Calculated properties

[MACE-MPA-0 (machine-learned potential)] NiSiV (F-43m, No. 216), +4.5% (111) biaxial strain, out-of-plane dimension fixed: energy relative to the unstrained cell = 57.02 meV/atom, mean in-plane stress, positive in tension = 13.10 GPa
[SevenNet-l3i5 (machine-learned potential)] FeRuS4 (P2/m, No. 10), +1.5% equibiaxial strain in (010): energy relative to the unstrained cell = 4.677 meV/atom, mean in-plane stress, positive in tension = 3.298 GPa
[LDA] rock salt BrRb: electron effective mass = 0.37 electron masses
[PBEsol] GaInS3 (R32, No. 155), +1.6% equibiaxial strain in (0001): calculated smallest direct gap = 0.495 eV; vs observed: unstrained GaInS3 (P61): band gap 2.73 eV (imaging spectroscopic ellipsometry)